Simulation summary

RbBO2 (R-3c)
functional: DFT (PBE)
lattice constant a: 13.298 angstrom
lattice parameter c: 8.046 angstrom
expt.: a = 13.157, c = 7.743 Å (293 K)

monoclinic K₂Sn₂S₅ (C2/c, #15), on the r2SCAN+rVV10 structure
functional: HSE06 hybrid DFT
calculated bandgap energy: 2.4 eV
expt.: band gap 2.36 eV (monoclinic)

iridarsenite (IrAs₂), on the r2SCAN structure
functional: DD-RSH-CAM with spin-orbit coupling
calculated E_g^dir: 1.33 eV

Pt5Se4 (P21/c)
functional: HSE06 hybrid DFT
ΔE_f: -0.4 eV atom⁻¹
expt.: formation enthalpy -241.67 kJ/mol, or -0.27831 eV/atom

Ti5Ge3 (P63/mcm)
functional: revTPSS
lattice constant a: 7.509 angstrom
lattice parameter c: 5.154 angstrom
expt.: a = 7.552, c = 5.234 Å (Mn5Si3 type (D8_8), X-ray diffraction)

monoclinic LiBO₂ (P2₁/c, #14)
functional: AM05
mean atomic volume: 10 Å3/atom
expt.: volume 9.26 Å³/atom (diffraction)

TmPO4 (I41/amd)
functional: MS2
bulk modulus B_0: 160 GPa
expt.: bulk modulus 144 GPa (zircon, 300 K, high-pressure XRD)

hexagonal V₂GeC (P6₃/mmc, #194)
functional: HSEsol
magnetization M: 0.0 μB/atom

RbCuZrS3 (Cmcm), on the r2SCAN structure
functional: HSE06 with spin-orbit coupling
calculated E_g^dir: 1.50 eV
expt.: band gap 1.44 eV (diffuse reflectance)

triclinic K₂Mn(SO₄)₂·2H₂O (P-1, #2)
functional: DFT (PBEsol)
lattice constant a: 6.512 angstrom
lattice parameter b: 7.390 angstrom
lattice parameter c: 10.684 angstrom
angle between the b and c axes: 72.41 deg
lattice parameter β: 74.12 deg
interaxial angle gamma: 69.02 deg

Cd12Ge17B8O58 (P-4)
functional: rev-vdW-DF2
lattice constant a: 15.039 angstrom
lattice parameter c: 4.733 angstrom
expt.: a = 14.928, c = 4.697 Å (293 K, diffraction)

orthorhombic MoI₂ (Cmce, #64)
functional: revPBE
remark: it relaxed far from the starting structure
ΔE_f: -0.4 eV atom⁻¹
expt.: formation enthalpy -0.363 eV/atom

Ni₃(BO₃)₂ kotoite
functional: DFT (PBEsol)
mean atomic volume: 9 Å3/atom
expt.: volume 9.07 Å³/atom (diffraction)

rock-salt BaO (Fm-3m)
functional: rVV10
remark: without LO-TO splitting
highest optical phonon frequency at Γ: 114 cm⁻¹
expt.: highest zone-centre phonon 146 cm⁻¹ (infrared TO mode)

wurtz-stannite Cu₂CdSiS₄
functional: RPBE
calculated bandgap energy: 0.9 eV
expt.: band gap 2.45 eV (wurtz-stannite, 300 K, indirect)

inverse spinel NiFe₂O₄ (Imma, #74)
functional: r2SCAN+D4
magnetization M: 0.3 μB/atom
expt.: NiFe2O4 (inverse spinel, Fd-3m): saturation moment per atom 0.329 μB (extrapolated to 0 K)